Calculated properties

r2SCAN gives MgHfN2 (magnesium hafnium nitride) (R-3m) (uniaxial strain ∥ [0001]: -1.5%) a V/N of 11.0 Å³/atom.
r2SCAN predicts that intermetallic LaLiAuAg (R3m) has a V/N of 22.5 Å³/atom.
r2SCAN predicts that intermetallic Mg2Cu3Bi (R-3m) has a formation energy from the elements of 0.04 eV atom⁻¹.
LDA predicts that SrMgAu2Si2 (strontium magnesium gold silicide) (P-3m1) (in the unit cell of SrMgCu2Si2) has a DOS within ~0.2 eV of E_F of 0.336 states/eV per atom.
rVV10 predicts that TiMoS4 (titanium molybdenum sulfide) (R3m) has a DOS within ~0.2 eV of E_F of 0.350 states/eV per atom, a Hill-averaged shear modulus G_H of 28.15 GPa, an E_Hill of 71.59 GPa, a single-crystal elastic constant C11 of 173.8 GPa, a single-crystal elastic constant C12 of 57.93 GPa and a single-crystal elastic constant C13 of 14.38 GPa.
r2SCAN predicts that cadmium(II) telluride (uniaxial strain ∥ [110]: +4.5%) (remark: without LO-TO splitting) has a highest optical phonon frequency at Γ of 136 cm^-1. In experiments on unstrained CdTe (F-43m), the highest zone-centre phonon is 141 cm⁻¹ (Raman scattering).
revTPSS predicts that Mg5Se3Te2 (Imm2) (remark: doubtful: it includes the strain energy of another functional's geometry) has a formation energy from the elements of -1.14 eV atom⁻¹.
HISS+SOC predicts that La2Ni3Ge (lanthanum nickel germanide) (P-6m2) (ε_biax = -0.5% in the (0001) plane) has a V/N of 19.9 Å³/atom.
PBEsol predicts that Al2In2P3As (P3m1) has a calculated E_g (direct) of 1.314 eV.
TPSSh predicts that Cu2HgSiSeS2Te (Cm) (-1.5% uniaxial strain along [100], other dimensions held) has a calculated E_g (direct) of 1.012 eV.
PBEsol gives Ni2ZrGe2 (I4/mmm) a formation energy from the elements of -0.63 eV atom⁻¹.
LDA gives CsKScBiSe4 (P2/m) a formation energy from the elements of -1.22 eV atom⁻¹.
r2SCAN+SOC gives intermetallic BaAu2Sn (R-3m) a DOS within ~0.2 eV of E_F of 0.400 states/eV per atom and a mean carrier speed at the Fermi energy of 7.673 10⁵ m/s.
r2SCAN predicts that intermetallic Pt3RhCu2Al6 (I4mm) (ε_biax = -2% in the (001) plane) has an ε_⊥ (normal to the (001) plane) of 3.181 %.
PBEsol gives Cd2HgSe3 (Cc) (+1.5% biaxial strain in the (001) plane) (remark: without LO-TO splitting) a highest optical phonon frequency at Γ of 183 cm^-1.
B3PW91 predicts that GaAl3SbAs3 (P3m1) has a calculated electronic band gap of 1.09 eV.
r2SCAN predicts that TiVWN3 (titanium vanadium tungsten nitride) (P-6) has a calculated electronic band gap of 0.00 eV.
HISS predicts that Ta2NbGe6 (tantalum niobium germanide) (C222) has a V/N of 15.7 Å³/atom.
r2SCANh gives Sr2Al2Si2P3N3 (P1) a calculated electronic band gap of 2.53 eV.
PBEsol+SOC predicts that FrRuCl4F2 (P-1) (remark: not the ground state; doubtful: the cell and its end members may not have kept one structure) has an excess enthalpy over a mechanical mixture of R-3 FrRuF6 and R-3 FrRuCl6 of 16.69 meV atom⁻¹.
r2SCAN+D4 gives Ca6Se3S2 (C2/m) (remark: doubtful) an electron effective mass m* of 0.60 m₀.
PBEsol predicts that Na2TlPSe4 (I-42m) has a V/N of 27.3 Å³/atom.
r2SCAN+D3(BJ) predicts that GaBrI2 (C2/m) (at 4.5 GPa) has a calculated E_g (direct) of 2.645 eV.
PBEsol gives InGa4P5 (indium gallium phosphide) (I-4) a long-wavelength refractive index n_∞ averaged over polarisation directions of 3.291.